DFT results

## SrCu<sub>2</sub>GeS<sub>4</sub> in P3<sub>2</sub>21
r²SCAN results
volume: 20.7 Å³/atom
experiment: SrCu2GeS4 (P32): volume 20.81 Å³/atom (diffraction)

## Zr<sub>3</sub>Zn<sub>3</sub>N(111) in Fd-3m
the study of a molecule's splitting in DFT (r²SCAN, on a path from the gas that only a learned potential relaxed) results
remark: on the ZrZn side of (111)
barrier to splitting gaseous H2 in r2SCAN: 0 eV

## Sc4Rh7Ge6 in Im-3m, (211) surface
r²SCAN results
surface energy: 1.78 J/m2

## AgCu<sub>3</sub>In<sub>4</sub>Te<sub>8</sub> in P1, Cl at an interstitial site (Cl<sub>i</sub>)
r²SCAN+rVV10, against HSE06's band edges results
defect's donor level, below the conduction-band bottom: 0.85 eV
defect's acceptor level, above the valence-band top: 0.42 eV
defect's deepest level, from the nearer band edge: 0.42 eV

## chalcopyrite cadmium tin phosphide in I-42d
r²SCAN+rVV10 results
energy of the cheapest swap of two unlike atoms: 0.97 eV

## AgUF<sub>6</sub> in P4<sub>2</sub>/mcm
r²SCAN+rVV10 results
bulk modulus: 45 GPa

## Ti<sub>5</sub>N<sub>2</sub> in C2/c
r²SCAN+rVV10 results
elongation of the equilibrium shape: 1.08
flatness of the equilibrium shape: 1.03
share of the equilibrium shape on its main form of face: 25 %
mean surface energy of the equilibrium shape: 2.599 J/m²
formation energy of a 5 nm particle: -0.994 eV per atom
sphericity of the equilibrium shape: 0.95

## Hg<sub>2</sub>TeS(120) in Pna2<sub>1</sub>
r²SCAN+rVV10 results
surface energy: 0.26 J/m2

## strontium pyroniobate in Cmc2<sub>1</sub>
HSE06 results
least vertical distance from the electrons' band to the next, near its edge, in HSE06, up to 5 eV: 0.11 eV

## In<sub>2</sub>GeSe in I-42d
PBEsol results
volume: 29.3 Å³/atom

## perovskite LuGaO3 in Pnma
r²SCAN results
magnetic moment: 0.00 μB/atom

## Ti<sub>5</sub>Nb<sub>2</sub>Mo<sub>5</sub>(51-1) in C2/m
r²SCAN results
surface energy: 2.37 J/m2

## La<sub>16</sub>InGa<sub>15</sub>O<sub>48</sub> in R-3
HSE06 results
formation energy: -2.77 eV/atom

## Cr<sub>4</sub>Sn<sub>3</sub>(BP<sub>3</sub>O<sub>12</sub>)(PO<sub>4</sub>)<sub>5</sub> in Cm
r²SCAN+U results
remark: the magnetic order is undecided
magnetic moment: 0.31 μB/atom

## Ag<sub>3</sub>Sn<sub>3</sub>Ge<sub>2</sub>P<sub>6</sub> in I-43m, neutral vacancy on the Ag sublattice (V<sub>Ag</sub>)
r²SCAN results
change of the net moment by a vacancy: 0.00 μB

## Y<sub>2</sub>SiSe in R-3m, neutral vacancy on the Se sublattice (V<sub>Se</sub>), Se-rich
r²SCAN+rVV10 results
formation energy: 5.05 eV